{"formula": "MgIrLi2", "sg": "Fmmm", "xc": "DFT (r2SCAN)", "density of states within about 0.4 eV of the Fermi level [states/eV per atom]": 0.417}
{"formula": "LaPo (lanthanum polonide)", "sg": "Fm-3m", "xc": "TM", "calculated band gap [eV]": 0.00}
{"formula": "Zr (zirconium)", "sg": "Fm-3m", "case": "(110) slab, 14.2 Å slab", "xc": "HISS", "remark": "doubtful: it includes the strain energy of another functional's geometry", "surface energy [J/m2]": 1.76, "measured": "Zr (α (hcp), P63/mmc): mean surface energy 1.9 J/m²"}
{"formula": "tetragonal VIr", "xc": "optB86b-vdW", "density of states within about 0.4 eV of the Fermi level [states/eV per atom]": 1.087}
{"formula": "FeIr4Rh3", "sg": "C2/m", "case": "(010) surface, 6.7 Å film", "xc": "DFT (r2SCAN)", "calculated band gap [eV]": 0.00}
{"formula": "YTaN2O", "sg": "Pmc21", "xc": "DFT (r2SCAN)", "calculated band gap [eV]": 1.83, "measured": "YTaN2O (alloy, Pnma): band gap 2.1 eV (diffuse reflectance)"}
{"formula": "PdZrSb2", "sg": "P4/nmm", "case": "(100) surface, 4.2 Å film", "xc": "PET-OMAD-S (machine-learned potential)", "surface energy [J/m2]": 0.79}
{"formula": "In4PAs3", "sg": "Cm", "case": "(010) surface, 6.4 Å film", "xc": "hybrid DFT (HSE06)", "calculated smallest direct gap [eV]": 1.464}
{"formula": "Cd5ZnS4Se2", "sg": "Pmm2", "case": "neutral Zn_Cd defect (next to 3 S and 1 Se), 24 atoms per supercell", "xc": "DFT (r2SCAN)", "mean outward shift of the defect site's first shell of neighbours [Å]": -0.160, "largest shift of a host atom [Å]": 0.166}
{"formula": "TiNiCuAl", "sg": "Imm2", "xc": "BLYP", "calculated band gap [eV]": 0.00}
{"formula": "(001)-oriented Ti3Ta2C4 surface", "sg": "C2/m", "case": "6.5 Å slab", "xc": "hybrid DFT (HSE06)", "density of states within about 0.2 eV of the Fermi level [states/eV per atom]": 0.452}
{"formula": "LaPt6Ga4", "sg": "P-6m2", "case": "neutral Pt vacancy (11-fold site), 33-atom cell", "xc": "hybrid DFT (HSE06)", "density of states within about 0.4 eV of the Fermi level [states/eV per atom]": 0.331}